According to r²SCAN+SOC, WMoIrCo [Pmmm, No. 47] has a V/N of 13.9 Å³ per atom.

According to BLYP, CrTiSi2C4 [P3m1, No. 156] has a V/N of 11.7 Å³ per atom.

At the r2SCAN level, CoNi3Al8 [Pm-3m, No. 221] shows a V/N of 14.9 Å³ per atom.

At the LDA level, half-Heusler TaRuSb (uniaxial strain ε = +1.2% along [001]) shows a V/N of 18.7 Å³ per atom.

At the revPBE0 level, In7As2Sb5 [R3m, No. 160] (uniaxial strain ε = -0.75% along [11-20]) shows a V/N of 33.4 Å³ per atom.

According to r2SCAN, LuWN3 [R3c, No. 161] has a V/N of 12.1 Å³ per atom.

At the HSE06 level, Nb2Zn [P4/nmm, No. 129] shows a V/N of 17.1 Å³ per atom.

At the r²SCAN+D3(BJ)-ATM level, ZrSnSSe3 [P3m1, No. 156] (pressure: 0.5 GPa) shows a V/N of 25.0 Å³ per atom.

At the r²SCAN-L level, CuAu-ordered GaAlN2 [P-4m2, No. 115] shows a V/N of 10.9 Å³ per atom.

At the SOGGA level, BeZn2S2Se [I-4m2, No. 119] shows a V/N of 18.2 Å³ per atom.

According to r2SCAN, PdSnTe [F-43m, No. 216] has a V/N of 24.7 Å³ per atom.

In experiments on unstrained AgTlSe2 (P-31m), the volume is 28.01 Å³/atom (diffraction). According to HSE06, AgTlSe2 [R-3m, No. 166] ((11-20) biaxial strain, ε = +2.4%) (remark: doubtful: the cells may differ in a second way, such as a distortion that only some of them made, so their differences needn't come from the stated change) has a V/N of 24.6 Å³ per atom.